Measurements on CaC2 (P-1) at ambient pressure find a volume of 16.32 Å³/atom (diffraction). We ran PBEsol+D3(BJ) on CaC2 [I4/mmm] (at 4 GPa) and found that its volume is 14 Å³/atom.
We ran vdW-DF-cx on Hf2Pt2GaBi [Pmn21] (remark: doubtful: it includes the strain energy of another functional's geometry) and found that its ΔE relative to the I-42d configuration is 2.744 meV/atom.